LiOsGa2 [Fm-3m]; r2SCAN meta-GGA; V/N 14 Å³ per atom
Na2S2O5 [P21/m]; r2SCAN meta-GGA; V/N 14 Å³ per atom; vs experiment: Na2S2O5 (P21/c): volume = 14.71 Å³/atom (153 K, diffraction)
Be2SbI [I-42d]; r2SCAN+rVV10; V/N 24 Å³ per atom
Sn2Li2S3 [R-3m]; HSE06 hybrid DFT; V/N 21 Å³ per atom